Computed values

| Compound | Symmetry | Case | Functional | Result | observed |
|---|---|---|---|---|---|
| AgGa3As2Se2 | P-4m2 | - | PET-MAD-S 1.6 (machine-learned potential) | C44 30.94 GPa; Poisson's ratio (Voigt–Reuss–Hill average) 0.297; aggregate compressional wave velocity V_P 4.163 km/s; transverse sound velocity v_t of the polycrystalline aggregate 2.238 km/s; Debye temperature Θ_D from the average sound velocity 258.2 K | - |
| wurtzite magnesium sulfide | #186 | - | CHGNet 0.3.0 (machine-learned potential) | C44 16.28 GPa; Poisson's ratio (Voigt–Reuss–Hill average) 0.353; aggregate compressional wave velocity V_P 5.483 km/s; transverse sound velocity v_t of the polycrystalline aggregate 2.611 km/s; Debye temperature Θ_D from the average sound velocity 306.8 K | - |
| SrLiP | #187 | - | PET-OMat-S (machine-learned potential) | C44 18.54 GPa; Poisson's ratio (Voigt–Reuss–Hill average) 0.227; aggregate compressional wave velocity V_P 5.044 km/s; transverse sound velocity v_t of the polycrystalline aggregate 2.998 km/s; Debye temperature Θ_D from the average sound velocity 349.6 K | - |
| niobium arsenide | #109 | - | GGA-PBEsol | C44 94.06 GPa; Poisson's ratio (Voigt–Reuss–Hill average) 0.269; aggregate compressional wave velocity V_P 6.137 km/s; transverse sound velocity v_t of the polycrystalline aggregate 3.451 km/s; Debye temperature Θ_D from the average sound velocity 443.4 K | Debye temperature 450 K (Weyl semimetal phase, single crystal, calorimetric, thermal relaxation calorimetry) |
| WPtCu | P4/nmm | - | MACE-MPA-0 (machine-learned potential) | C44 72.57 GPa; Poisson's ratio (Voigt–Reuss–Hill average) 0.333; aggregate compressional wave velocity V_P 4.228 km/s; transverse sound velocity v_t of the polycrystalline aggregate 2.117 km/s; Debye temperature Θ_D from the average sound velocity 288.6 K | - |
| Pb2H2O2ClBr | #156 | - | MACE-MPA-0 (machine-learned potential) | C44 10.17 GPa; highest Gamma-point phonon wavenumber of the calculated cell 3654 cm^-1; Poisson's ratio (Voigt–Reuss–Hill average) 0.360; aggregate compressional wave velocity V_P 3.057 km/s; transverse sound velocity v_t of the polycrystalline aggregate 1.427 km/s; Debye temperature Θ_D from the average sound velocity 175.1 K | - |
| wurtzite germanium carbide | - | - | GFN1-xTB (tight binding) | C44 90.28 GPa; Poisson's ratio (Voigt–Reuss–Hill average) 0.222; H_V (empirical estimate) 16.48 GPa; aggregate compressional wave velocity V_P 7.350 km/s; transverse sound velocity v_t of the polycrystalline aggregate 4.394 km/s; Debye temperature Θ_D from the average sound velocity 624.9 K | - |
| silver indium selenide | #166 | - | PET-OMat-S (machine-learned potential) | C44 9.72 GPa; Poisson's ratio (Voigt–Reuss–Hill average) 0.373; aggregate compressional wave velocity V_P 3.473 km/s; transverse sound velocity v_t of the polycrystalline aggregate 1.565 km/s; Debye temperature Θ_D from the average sound velocity 184.7 K | AgInSe2 (chalcopyrite, I-42d): Debye temperature 138 K (single crystal); AgInSe2 (tetragonal chalcopyrite, I-42d): longitudinal speed of sound 3.296 km/s (ceramic, ultrasonic resonance interference), transverse speed of sound 1.515 km/s (ceramic, ultrasonic resonance interference) |
| Fe3CoIn4 | #123 | - | SevenNet-l3i5 (machine-learned potential) | C44 62.98 GPa; highest Gamma-point phonon wavenumber of the calculated cell 203.4 cm^-1; Poisson's ratio (Voigt–Reuss–Hill average) 0.410 | - |
| SrNiSnGe2 | #107 | - | PET-OMat-S (machine-learned potential) | C44 29.23 GPa; Poisson's ratio (Voigt–Reuss–Hill average) 0.309; aggregate compressional wave velocity V_P 4.063 km/s; transverse sound velocity v_t of the polycrystalline aggregate 2.137 km/s; Debye temperature Θ_D from the average sound velocity 256.2 K | - |
| wurtzite CdS | P63mc | - | PBEsol+D3(BJ) | C44 13.95 GPa; Poisson's ratio (Voigt–Reuss–Hill average) 0.389; aggregate compressional wave velocity V_P 4.206 km/s; transverse sound velocity v_t of the polycrystalline aggregate 1.793 km/s; Debye temperature Θ_D from the average sound velocity 209.4 K | C44 14.9 GPa, Poisson's ratio 0.38 (hexagonal, polycrystal, 293 K), longitudinal speed of sound 4.24 km/s (wurtzite), transverse speed of sound 1.84 km/s (wurtzite), Debye temperature 219 K (wurtzite, 0 K) |
| Au2NiRhO4 | R-3m | 1 + 1 superlattice | PET-OMat-S (machine-learned potential) | C44 26.30 GPa; Poisson's ratio (Voigt–Reuss–Hill average) 0.372; aggregate compressional wave velocity V_P 4.461 km/s; transverse sound velocity v_t of the polycrystalline aggregate 2.012 km/s; Debye temperature Θ_D from the average sound velocity 290.9 K | - |